chalcopyrite ZnGeAs2, +1.2% equibiaxial strain in (001); PET-OMAD-S (machine-learned potential); volume 23 Å³ per atom [observed: unstrained ZnGeAs2 (I-42d): volume = 22.40 Å³/atom (diffraction)]
CuGa3As2Te2 (P-4m2); HSE06; volume 25 Å³ per atom